Task: estimate the PBEsol result for the (100) surface plane of tetragonal TiNbO₄ (titanium niobium oxide) in I-4m2, #119 (3.9 Å thin film).
Answer: mean distance to the nearest neighbour 1.869 Å, distance between the film's outermost nuclei 2.317 Å and shortest distance between two atoms 1.788 Å

Task: estimate the LAK result for a neutral Sc vacancy (VSc) (site 3 of 3) in orthorhombic Sc₃InAlN₅ (scandium indium aluminum nitride) in Imm2, #44 (calculated in a cell of 30 atoms) (remark: doubtful: the moment doesn't fit the electron count, so bands are partly filled on this k-mesh).
Answer: net spin moment of the cell 1.144 μB and largest spin moment on one atom 0.310 μB

Q: What does r²SCAN give for the (10-10) surface of K2TiF6 in P-3m1 (9.9 Å film)?
A: The ionization energy is 7.85 eV.

Q: What does PET-OMAD-S (machine-learned potential) give for orthorhombic C3 N3 Nb1 Ta5 in Amm2, #38?
A: The bulk modulus is 280 GPa.

Task: estimate the r²SCAN result for an Al-on-Mg substitution (AlMg) (next to 1 S and 3 Te) in trigonal Mg3 S2 Te1 in P3m1, #156 (substitution level 1/12).
Answer: lattice constant a 4.161 Å, lattice constant c 10.35 Å, mean distance from the doped site to its 4 nearest neighbours 2.563 Å and change in volume per atom -0.655 %

Task: estimate the PBE result for the (001) surface plane of orthorhombic Lu₂In₃N₅ (lutetium indium nitride) in Immm, #71 (8.3 Å thin film).
Answer: surface energy 1.81 J/m2

Task: estimate the LDA result for Al3InGaP3As2 in Pm.
Answer: mean electron mass 0.14 m_e

Task: estimate the rev-vdW-DF2 result for the (11-20) surface of GeMg2Se3 in P-3m1 (3.9 Å film).
Answer: ionization energy 5.81 eV

Task: estimate the PBEsol0 result for tetragonal Bi2 O2 Se1 in I4/mmm, #139.
Answer: calculated band gap 1.76 eV

Q: What does PBE give for the (001) surface plane of C49 TiSi₂ in Cmcm, #63 (5.3 Å thin film) (remark: doubtful: it includes the strain energy of another functional's geometry)?
A: The surface energy is 1.65 J/m2.

Q: What does BLYP give for tetragonal Ba1 O1 S2 Ti1 in P4/mmm, #123 (remark: doubtful: the cell and its end members may not have kept one structure)?
A: The energy of mixing from BaTiO3 and BaTiS3 in the Pm-3m structure is 48.09 meV/atom.

Task: estimate the HSE06 result for a neutral Si self-interstitial (Siᵢ) in monoclinic O7 Sc1 Si2 Y1 in C2/m, #12 (calculated in a cell of 44 atoms).
Answer: calculated widest gap near the Fermi level 2.760 eV and calculated gap between filled and empty levels 2.471 eV

Task: estimate the PBE result for the (010) surface plane of orthorhombic RbYCdAs₂ (rubidium yttrium cadmium arsenide) in Cmc2₁, #36 (7.5 Å thin film).
Answer: electron affinity 2.91 eV

Q: What does PBE give for Sb substituting for Ga in A15 Nb3Ga in Pm-3n (1 in 8)?
A: The density of states within about 0.4 eV of the Fermi level is 1.189 states/eV per atom.

Task: estimate the LDA result for cubic Cs₂SnBr₆.
Answer: energy of formation -1.61 eV/atom

Q: What does AM05 give for monoclinic Ag2 Au1 Ca3 P1 Sb2 in Pm, #6 (remark: doubtful: it includes the strain energy of another functional's geometry)?
A: The energy of formation is -0.74 eV/atom.

Task: estimate the PBE+D3(BJ) result for a 2D sheet of monoclinic In3 S1 Se2 in Cm, #8 (2-layer-thick film).
Answer: electron affinity 4.62 eV

Task: estimate the r²SCAN result for the (110) surface plane of tetragonal V₅S₄ (vanadium sulfide) in I4/m, #87 (6.3 Å thin film).
Answer: density of states within about 0.2 eV of the Fermi level 0.958 states/eV per atom

Q: What does PBE+D3(BJ) give for monoclinic AgAlCl₄ (silver aluminum chloride) in C2/m, #12 (remark: without LO-TO splitting)?
A: The top optical phonon is 404 cm-1.

Q: What does optB88-vdW give for a neutral Se vacancy (VSe) in trigonal Pt1 Se1 Te1 in P3m1, #156 (calculated in a cell of 27 atoms)?
A: The density of states within about 0.4 eV of the Fermi level is 0.363 states/eV per atom.

Task: estimate the PBE result for the (100) surface plane of rutile GeO₂ in P4₂/mnm, #136 (4.4 Å thin film) (remark: doubtful: it includes the strain energy of another functional's geometry).
Answer: surface energy 0.82 J/m2

Task: estimate the r²SCAN result for Hg substituting for Ga in InGaZnO4 in R3m (1 in 4).
Answer: lattice constant a 3.369 Å, lattice constant c 25.77 Å, mean distance from the doped site to its 5 nearest neighbours 2.143 Å and change in volume per atom 3.575 %

Q: What does PBEsol give for a neutral Ti-on-Zn antisite defect (TiZn) in L12 TiZn₃ in Pm-3m, #221 (calculated in a cell of 32 atoms)?
A: The mean outward shift of the defect site's first shell of neighbours is 0.026 Å and the largest shift of a host atom is 0.046 Å.

Q: What does PBEsol give for the (010) surface of TiSi in Cmmm (16.5 Å film)?
A: The work function is 3.66 eV.

Q: What does MACE-MPA-0+D3(BJ) (machine-learned potential) give for the (11-20) surface plane of rhombohedral Li2 Nb1 O6 Sb1 in R-3, #148 (7.7 Å thin film)?
A: The surface energy is 1.42 J/m2.

Task: estimate the rev-vdW-DF2 result for MoSTe in R3m.
Answer: calculated smallest direct gap 1.317 eV

Task: estimate the RPBE result for the (010) surface plane of baddeleyite (ZrO₂) (7.9 Å thin film).
Answer: calculated band gap 2.33 eV
As measured, bulk ZrO2 (P21/c) has a band gap of 5.5 eV.

Task: estimate the PBE+U result for cubic Ba1 O6 Sb1 Sr1 V1 in F-43m, #216.
Answer: net moment 0.20 μB/atom

Q: What does PBEsol give for a N-on-O substitution (NO) (site 4 of 4) in tetragonal BaSrTi₂O₆ (barium strontium titanium oxide) in P4mm, #99 (dopant: N, 4.17%)?
A: The net spin moment of the cell is 1.001 μB and the largest spin moment on one atom is 0.365 μB.

Task: estimate the PBEsol result for the (110) surface plane of orthorhombic intermetallic FePtNi₂ in Pmmm, #47 (8.4 Å thin film).
Answer: mean distance to the nearest neighbour 2.484 Å, distance between the film's outermost nuclei 6.364 Å and shortest distance between two atoms 2.452 Å

Q: What does PBE give for the (110) surface plane of tetragonal ZrS (zirconium sulfide) in P4/nmm, #129 (5.1 Å thin film)?
A: The density of states within about 0.2 eV of the Fermi level is 0.574 states/eV per atom.

Task: estimate the PBEsol+D3(BJ) result for the (11-20) surface plane of trigonal Hg2 Mg1 S1 Te2 in P3m1, #156 (4.5 Å thin film) (remark: doubtful: it includes the strain energy of another functional's geometry).
Answer: surface energy 0.43 J/m2